DFT-PBEsol predicts that Mg4AsBr3Cl2 (P-62m, #189) has a bulk modulus of 32 GPa. MACE-MPA-0 (machine-learned potential) predicts that beta-Sn (I4_1/amd, #141) has a volume of 28 Å³/atom. Experimentally, Sn (I41/amd) has a volume of 27.05 Å³/atom (diffraction). DFT (LDA) predicts that ZrHf2C2N (C2) has a calculated band gap of 0.0 eV. DFT-PBE predicts that Nb3TaC4 (Pm-3m, #221) (remark: doubtful: the k-mesh, or the interpolation on it, may be too coarse) has a density of states within about 0.4 eV of the Fermi level of 0.349 states/eV per atom. optB88-vdW gives a two-dimensional (2D) nanosheet of TaSe2 (P6_3/mmc, #194) (1 layer) a work function of 5.5 eV. Measurements on TaSe2 (P63/mmc) find a work function of 5.5 eV (film, 4 layers, in-situ ultraviolet photoemission). PW91 predicts that SnGeSi (P3m1) has a density of states within about 0.4 eV of the Fermi level of 0.058 states/eV per atom. DFT-PBEsol gives a (1 0 0) slab of AlMn2B2 MAB phase (Cmmm, #65) (7.2 Å film) a work function of 4.6 eV. DFT-PBEsol predicts that a C_N center (next to 3 Ge) in Hf3Ge3N8 (R3, #146) (1 in 16) (remark: doubtful: it includes the strain energy of another functional's geometry) has a substitution energy of 2.2 eV. DFT-PBEsol predicts that a V_In (q = 0) center (next to 4 P) in Ga2In2P3As (R3m, #160) (32-atom cell) (remark: doubtful) has a net spin moment of the cell of 0.185 μB and a largest spin moment on one atom of 0.044 μB. SevenNet-0 (machine-learned potential) predicts that a V_Cl (q = 0) center in rock-salt KCl (32-atom cell, Cl-rich) has a formation energy of 2.7 eV. DFT-r2SCAN predicts that GaAl3H12 (R-3m, #166) has a formation energy of 0.0 eV/atom. DFT-PBEsol gives a neutral H interstitial in Pb2MoWO8 (I-4) (24-atom cell) a net spin moment of the cell of 1 μB.